DFT results

When MgInGaO4 (space group Imma) is calculated with MACE-MPA-0 (machine-learned potential) (remark: without LO-TO splitting), the highest optical phonon frequency at Γ is 611 cm⁻¹.

When unstrained MoP (P-6m2) is measured, the highest zone-centre phonon is 409 cm⁻¹ (single crystal, Raman at room temperature). When WC-type molybdenum phosphide (+2.4% biaxial strain in the (0001) plane) is calculated with DFT (PBEsol) (remark: without LO-TO splitting), the highest optical phonon frequency at Γ is 398 cm⁻¹.

When CoAuGa3 (space group P3m1) is calculated with MACE-MPA-0 (machine-learned potential) (remark: without LO-TO splitting), the highest optical phonon frequency at Γ is 219 cm⁻¹.

When unstrained AlAs (zinc blende, F-43m) is measured, the highest zone-centre phonon is 363 cm⁻¹ (Raman). When zinc blende aluminum arsenide (space group F-43m) (-0.5% biaxial strain in the (001) plane) is calculated with WC (remark: without LO-TO splitting), the highest optical phonon frequency at Γ is 357 cm⁻¹.